DFT results

DFT-PBEsol run on SmNiRuGe2 (I-4m2), at 1.5 GPa finished: a-axis length = 4.004 Å, c lattice constant = 10.48 Å, mass per unit volume = 9.000 g/cc, average nearest-neighbor distance = 2.535 Å, shortest Sm–neighbor distance in the first coordination shell = 3.124 Å, longest Sm–neighbour distance in the first coordination sphere = 3.297 Å
DFT (r2SCAN) run on Cd3SeTe2 (C222) finished: calculated band-gap energy = 0.39 eV
DFT (r2SCAN) run on In3Al2GaN5As (Cm), -1% uniaxial strain along [010] finished: a-axis length = 13.09 Å, unit cell dimension b = 3.370 Å, c lattice constant = 8.340 Å, mass per unit volume = 5.784 g/cc, average nearest-neighbor distance = 2.036 Å, shortest Ga–neighbor distance in the first coordination shell = 2.030 Å
SevenNet-l3i5 (machine-learned potential) run on CrAu2Ni (I-4m2) finished: highest Γ-point phonon frequency of the simulation cell = 180.3 1/cm
DFT (r2SCAN) run on La3Cr2N6 (I4/mmm), spins alternating (100) planes (remark: doubtful: a label or description may not fit the structure that was computed) finished: largest atomic spin magnetic moment = 1.626 μB, total energy with respect to the ferromagnetically initialized calculation = -3.66 meV per Cr atom
PET-OMAD-S (machine-learned potential) run on BaPd2AsSb (I4/mmm) finished: V/N = 22.3 Å³/atom
optPBE-vdW run on Ru2CoSi (F-43m) finished: net spin moment = 0.63 μB per atom
DFT-PBEsol run on AgCuZnSiS4 (I-4) finished: V/N = 18.8 Å³/atom
hybrid DFT (HSE06) run on Si2CN4 (Aea2), -0.5% uniaxial strain along [010] finished: a-axis length = 5.505 Å, unit cell dimension b = 13.83 Å, c lattice constant = 4.864 Å, mass per unit volume = 2.228 g/cc, average nearest-neighbor distance = 1.486 Å, shortest N–neighbor distance in the first coordination shell = 1.197 Å; vs expt.: Si2CN4 (Aea2): a = 5.44, b = 13.58, c = 4.81 Å (powder, diffraction, on the paper's own axes)
LAK run on HfGeO4 (Cmmm) finished: V/N = 11.1 Å³/atom; vs expt.: HfGeO4 (I41/a): volume 10.34 Å³/atom (diffraction)
DFT (r2SCAN) run on TaNb6Co6 (R-3m) finished: V/N = 14.1 Å³/atom
SOGGA run on BaAgIn6 (P4/mmm) finished: calculated band-gap energy = 0.00 eV
DFT (r2SCAN) run on W2CoRh (P1), P1 order with 50% unlike pairs finished: V/N = 13.8 Å³/atom
MACE-MPA-0 (machine-learned potential) run on RuNi6Ag3 (P3m1) (remark: without LO-TO splitting) finished: highest Γ-point phonon frequency = 255 1/cm
TM run on wurtzite InAs (P63mc), +2.25% shear strain between [0001] and [1-100] finished: E_strained − E_unstrained = 0.839 meV atom⁻¹, shear stress σ_s = 0.402 GPa
DFT-PBEsol run on MgV2S4 (Fd-3m), spins tetrahedral finished: net spin moment = 0.00 μB per atom
DFT (r2SCAN) run on VCo3 (P63/mmc), -3% biaxial strain in the (0001) plane finished: E_strained − E_unstrained = 40.39 meV atom⁻¹, average in-plane normal stress (+ tensile, − compressive) = -22.03 GPa
PBEsol+D3(BJ) run on Ca2SnO4 (Pbam), +3% biaxial strain in the (100) plane finished: calculated lowest direct bandgap = 2.559 eV; vs expt.: unstrained Ca2SnO4 (Pbam): band gap 5.05 eV
GFN1-xTB (tight binding) run on RhCu7 (Fm-3m), -1% biaxial strain in the (001) plane finished: V/N = 13.7 Å³/atom
SevenNet-l3i5+D3(BJ) (machine-learned potential) run on Ba2AlNbO6 (Fm-3m), +2% biaxial strain in the (111) plane, other dimensions held finished: E_strained − E_unstrained = 12.64 meV atom⁻¹, average in-plane normal stress (+ tensile, − compressive) = 7.492 GPa
evGW0@r2SCAN run on K3AlF6 (R-3) finished: calculated band-gap energy = 11.29 eV
DFT (r2SCAN) run on Ni4InSn2Sb (Pmm2) finished: V/N = 16.2 Å³/atom
MACE-MPA-0 (machine-learned potential) run on WMn2B4 (Immm), +4.5% biaxial strain in the (010) plane finished: V/N = 8.8 Å³/atom
SCAN0 run on RaSb2O6 (P-31m), -1.5% biaxial strain in the (0001) plane finished: calculated band-gap energy = 5.90 eV